{"formula": "Be4Si2O9H2", "sg": "Cmc21", "xc": "optB88-vdW", "cell volume per atom [Å³ per atom]": 9.0, "measured": "volume 8.94 Å³/atom (diffraction)"}
{"formula": "Re2P", "sg": "Pnma", "xc": "HSEsol", "elastic constant C33 [GPa]": 584, "elastic constant C44 [GPa]": 254, "elastic constant C66 [GPa]": 213}
{"formula": "orthorhombic barium orthosilicate", "xc": "PBE0", "calculated band gap E_g [eV]": 7.17}
{"formula": "L21 GaTiNi2", "xc": "optB88-vdW", "spin moment of nickel [Bohr magnetons]": 0.00, "spin moment of titanium [Bohr magnetons]": 0.00}
{"formula": "1T-titanium disulfide", "xc": "hybrid DFT (HSE06)", "lattice constant a [Å]": 3.407, "lattice constant c [Å]": 6.518, "measured": "a = 3.407, c = 5.696 Å"}
{"formula": "NbInSr2O6", "sg": "P21/c", "xc": "B3LYP", "calculated minimum vertical gap between the valence and conduction bands [eV]": 5.56}
{"formula": "Ba2BiFeS5", "sg": "Pnma", "xc": "HSE06+D3", "calculated band gap E_g [eV]": 2.10, "measured": "band gap 1.28 eV (orthorhombic Pnma, powder, UV-vis-NIR absorption)"}
{"formula": "half-Heusler SnPtTi", "xc": "DFT (r2SCAN)", "calculated band gap E_g [eV]": 0.98}
{"formula": "ferroelectric lithium tantalate", "xc": "rev-vdW-DF2", "longitudinal sound speed [km/s]": 5.80, "transverse acoustic velocity [km/s]": 3.47, "Debye temperature [K]": 519, "measured": "longitudinal speed of sound 6.19 km/s (acoustic velocity for backward Brillouin scattering), transverse speed of sound 3.6 km/s, Debye temperature 504 K (from elastic constants, tantalum-rich crystal)"}
{"formula": "Y3Fe5O12", "sg": "Ia-3d", "xc": "vdW-DF2", "spin moment of iron [Bohr magnetons]": 3.56, "measured": "ordered moment 3.75 μB (garnet, for Fe, octahedral (a) site, polarized neutron diffraction)"}
{"formula": "Ni2Mo3O8", "sg": "P63mc", "xc": "DFT (PBE)", "lattice constant a [Å]": 5.777, "lattice constant c [Å]": 9.954, "measured": "a = 5.757, c = 9.88 Å (300 K, powder diffraction)"}
{"formula": "scheelite-type barium tungstate", "xc": "revPBE", "highest zone-centre mode frequency (LO/TO splitting included) [1/cm]": 897}
{"formula": "delta-yttrium sulfide", "sg": "P21/m", "case": "structure relaxed at the r²SCAN level", "xc": "LC-ωPBE", "calculated band gap E_g [eV]": 7.20, "measured": "band gap 2.58 eV (monoclinic)"}
{"formula": "sulvanite copper niobium sulfide", "sg": "P-43m", "case": "structure relaxed at the r²SCAN level", "xc": "HSE06 with spin-orbit coupling", "calculated band gap E_g [eV]": 2.60}
{"formula": "zircon-type lutetium phosphate", "xc": "r2SCAN0", "calculated band gap E_g [eV]": 9.38, "measured": "band gap 8.27 eV (approximate value)"}
{"formula": "hexagonal tungsten carbide", "sg": "P-6m2", "xc": "r2SCAN+D4", "longitudinal sound speed [km/s]": 7.19, "transverse acoustic velocity [km/s]": 4.38, "Debye temperature [K]": 658, "measured": "longitudinal speed of sound 7.18 km/s (ceramic, 98.5% dense, sound velocity measurement), transverse speed of sound 4.18 km/s (ultrasonic), Debye temperature 493 K (hexagonal, calorimetric, computed per mole of metal atoms only, low-temperature specific heat)"}
{"formula": "211 MAX phase AlTa2C", "xc": "r2SCAN, at 300 K with vibrations", "cell volume per atom [Å³ per atom]": 14.4}
{"formula": "pentavanadium trisilicide", "sg": "I4/mcm", "xc": "RPBE", "cell volume per atom [Å³ per atom]": 13.3, "measured": "volume 13.21 Å³/atom (diffraction)"}
{"formula": "rock-salt barium selenide", "xc": "BLYP", "cell volume per atom [Å³ per atom]": 38.9, "measured": "volume 35.94 Å³/atom (diffraction)"}
{"formula": "sodium trititanate", "sg": "P21/m", "xc": "r2SCAN0", "calculated minimum vertical gap between the valence and conduction bands [eV]": 6.04, "measured": "optical gap 3.7 eV (pristine, undoped, UV-vis diffuse reflectance)"}
{"formula": "pyrochlore yttrium dititanate", "sg": "Fd-3m", "xc": "hybrid DFT (HSE06)", "elastic constant C33 [GPa]": 371, "elastic constant C44 [GPa]": 107, "elastic constant C66 [GPa]": 107, "measured": "C44 97.18 GPa (single crystal, resonant ultrasound spectroscopy)"}
{"formula": "B20 cobalt monosilicide", "sg": "P213", "xc": "BEEF-vdW", "net magnetic moment μ [μB per atom]": 0.00}
{"formula": "Ir3Ge7-type molybdenum antimonide", "xc": "MS2", "lattice constant a [Å]": 9.555, "measured": "a = 9.568 Å (polycrystal, diffraction)"}
{"formula": "pyrite-type NiS2", "sg": "Pa-3", "xc": "OFR2", "spin moment of nickel [Bohr magnetons]": 0.99, "measured": "ordered moment 1.17 μB (for Ni)"}